- Sr2Ca2Si3GeN4 [Pm]: DFT-r2SCAN DOS within ~0.4 eV of E_F 0.180 states/eV per atom
- Ba3Sr3Ir3Al2Ga [Cm], +1.6% uniaxial strain along [010], other dimensions held: HSEsol DOS within ~0.4 eV of E_F 0.669 states/eV per atom, elastic strain energy 1.821 meV atom⁻¹, uniaxial stress (+ tensile, − compressive) 0.918 GPa
- Al₅In₂P₃As₄ [R3m, No. 160]: DFT-PBEsol effective mass of electrons 0.33 m₀
- Ag₂Y₃La [P4/mmm, No. 123]: DFT-HSE06 second-order elastic constant C33 63.86 GPa, second-order elastic constant C44 29.51 GPa, Hill-averaged Poisson ratio 0.282, longitudinal wave velocity of the polycrystalline aggregate 3.566 km s⁻¹, speed of sound (shear waves, polycrystal) 1.964 km s⁻¹, Debye temperature from elastic constants 213.7 K
- CrTi2NbN4 [R3m]: TPSS DOS within ~0.2 eV of E_F 0.414 states/eV per atom, spin polarization near the Fermi level 1.47 %, largest local spin magnetic moment μ_spin 2.453 μ_B
- PtS₂Cl₆ [P1̄, No. 2], under 1 GPa: rev-vdW-DF2 effective mass of electrons 0.66 m₀
- C₃₀H₁₂O₄ [P1̄, No. 2], under 2 GPa: DSH computed energy gap 2.3 eV [experiment: C30H12O4 (P-1): optical gap 2.2 eV (film, UV-vis absorption onset)]
- PbSnIn₂Ag₈Sb₄ [Cmmm, No. 65]: SevenNet-l3i5 (machine-learned potential) V/N 24 Å^3/atom
- Ga3BN2Sb2 [Pm]: DFT-PBEsol mass density 6.179 g/cc, average nearest-neighbour interatomic distance 2.034 Å, unit-cell parameter a 5.121 Å, unit-cell parameter b 2.818 Å, unit cell dimension c 9.183 Å, β angle of the conventional unit cell 94.49 °
- NbBi₂LiSe₆ [C2/m, No. 12]: r2SCANh computed energy gap 1.0 eV
- YCo2P2 [I4/mmm]: DFT (LDA) DOS within ~0.2 eV of E_F 0.586 states/eV per atom, spin polarization near the Fermi level 0.27 %, Hill shear modulus 115.3 GPa, Young's modulus (Voigt–Reuss–Hill average) 284.1 GPa, second-order elastic constant C11 333.0 GPa, second-order elastic constant C12 82.34 GPa
- Al₅As₄Bi [I4̄, No. 82]: DFT-HSE06 V/N 24 Å^3/atom
- AlB2-type hafnium diboride, ε_[0001] = +2%, uniaxial: CHGNet 0.3.0 (machine-learned potential) lowest optical-branch frequency at the BZ center (negative for an imaginary mode) 222.6 1/cm
- Co₇Mn [P6̄m2, No. 187]: DFT-r2SCAN (remark: doubtful; without LO-TO splitting) highest optical phonon frequency at Γ 302 1/cm
- AgSbS16F6 [C2/c], at 1.5 GPa: r2SCAN+D3(BJ)-ATM (remark: doubtful) effective mass of electrons 1.73 m₀
- Mo₃TiSSe₇ [Pm, No. 6]: r2SCAN+D3(BJ) E_f -0.8 eV atom⁻¹